PBE0 run on L21 Ru2VGe finished: calculated direct band gap = 1.50 eV
PBE0 run on trigonal tellurium [P3121, trigonal], on the r2SCAN+rVV10 structure finished: calculated direct band gap = 1.20 eV; vs experiment: band gap = 0.34 eV (298 K)
r2SCAN meta-GGA run on Tl2TeI6 [P21/c, monoclinic] finished: calculated direct band gap = 1.89 eV; vs experiment: optical gap = 1.47 eV (optical)
r²SCAN+D3 run on La4FeSb2S10 [Pbcm, orthorhombic] finished: calculated direct band gap = 0.34 eV